Computed values

formula; symmetry; system; theory; remark; result; experiment
ZrGeSi2O8; C2; ordered C2 structure with 50% unlike-atom pairs; MACE-MPA-0+D3(BJ) (machine-learned potential); -; volume per atom 14.8 Å3/atom; -
Cu3Ni; I4/mmm; -; PBE; -; "cell parameter a 3.625 angstrom; c-axis lattice parameter 7.090 angstrom; theoretical density 8.887 g/cm3; mean nearest-neighbour distance 2.535 angstrom"; -
CuSbSe2; R3m; -; PBE; doubtful; "cell parameter a 4.126 angstrom; c-axis lattice parameter 21.63 angstrom"; -
ZrPdSn; F-43m; -; PBEsol; -; computed lowest direct band-gap energy E_dir 1.025 eV; -
Ni4PdCoFe2; C2/m; +1.5% [010] uniaxial strain; LAK; -; "DOS within ~0.2 eV of E_F 0.394 states/eV per atom; spin polarization ratio near the Fermi energy -36.24 %; highest spin moment of any atom 3.260 μ_B"; -
NbPb2ScO6; P4/mmm; -; PBE; -; computed band gap E_g 1.39 eV; NbPb2ScO6 (alloy, Pm-3m): band gap = 3.2 eV (optical absorption edge)
Cs4SeS4; P-43m; -; PBEsol; -; "ν (Hill average) 0.295; longitudinal wave speed c_L in a polycrystal 2.502 km/s; shear sound speed (polycrystalline) 1.350 km/s; elastic Debye temperature θ_D 134.9 K"; -
SrBaNI; R3m; -; PBE; -; formation enthalpy -1.38 eV atom⁻¹; -